How well do first-principles methods describe KH3P2O6 (P21/c)?

Volume. In the lab it is 12.59 Å³/atom (100 K, diffraction). Calculations give 12.7 Å³/atom with DFT (r2SCAN).